First-principles data

When Cr2Br5 (C2/c) is calculated with DFT-r2SCAN, the maximum site-projected spin moment is 3.502 Bohr magnetons.

We ran DFT-PBE on a two-dimensional structure of ordered In0.75Ga0.25Te (strained +1.5% along both in-plane axes) and found that its conduction band minimum below the vacuum level is 4.30 eV.

We ran rev-vdW-DF2 on AlBN2 (Pmm2, no. 25) and found that its calculated electronic band gap is 2.67 eV.

When cadmium sulfide (CdS) (P63/mmc, no. 194) is calculated with PBE+D3(BJ), the ρ is 5.900 g cm⁻³, the average nearest-neighbor distance is 2.730 angstrom, the a is 3.824 angstrom, the length of lattice vector c is 6.422 angstrom and the smallest separation between any cadmium atom and another atom is 2.730 angstrom. Experimentally, CdS (hexagonal, P63mc) has a density of 4.82 g/cm³ (298 K).

When Ti3W3Ru7 (R3m, no. 160) (biaxial ε_∥ = +2.4%, (0001) plane) is calculated with PET-OMat-S (machine-learned potential), the average volume per atom is 15.6 A^3/atom.

We ran SCAN on YSc6InN8 (C2/m, no. 12) (remark: doubtful: it includes the strain energy of another functional's geometry) and found that its E_form is -1.87 eV/atom.

When NaZn2 (Fd-3m, no. 227) (P = 2.5 GPa) is calculated with DFT-PBE (remark: doubtful), the electronic density of states near the Fermi level (within about 0.2 eV) is 0.300 states/eV per atom.

We ran MACE-MPA-0 (machine-learned potential) on InAl2P3 (Pmm2) (-1.2% biaxial strain in the (010) plane) and found that its strain-induced change in total energy is 3.442 meV atom⁻¹ and its mean in-plane stress σ_∥ (positive = tensile) is -2.042 GPa.

We ran DFT-PBE on TiSiC2 (P63mc, no. 186) (under uniaxial strain of -4.5% in the [1-100] direction, other dimensions fixed) and found that its calculated minimum direct energy gap is 0.809 eV.

We ran DFT-PBEsol on Ba2TiSnO6 (P4mm, no. 99) (+1.5% uniaxial strain parallel to [110]) and found that its average volume per atom is 13.6 A^3/atom.

When lead telluride (PbTe) (P63/mmc, no. 194) (biaxial ε_∥ = -4.5%, (0001) plane) is calculated with DFT (LDA), the strain-induced change in total energy is 23.59 meV atom⁻¹ and the mean in-plane stress σ_∥ (positive = tensile) is -2.626 GPa.

We ran DFT-PBEsol on Mg2Cd2HgS5 (R3m) and found that its conduction-band effective mass is 0.13 mₑ.

We ran PBE+D3(BJ) on aluminum (Al) and found that its average volume per atom is 15.6 A^3/atom. As measured, it has a volume of 16.60 Å³/atom (diffraction).

When Ba2CuMnF9 (P21, no. 4) is calculated with PBE+U, the a is 5.655 angstrom, the cell parameter along the b axis is 7.716 angstrom, the length of lattice vector c is 9.288 angstrom and the angle between the a and c axes of the conventional cell is 91.90 deg.

We ran PET-OMat-S (machine-learned potential) on CoPd2Ni (Cmmm, no. 65) and found that its bulk modulus is 151 GPa.

When cubic perovskite barium zirconate (relaxed from R3m) is calculated with DFT-PBE, the bulk modulus is 149 GPa.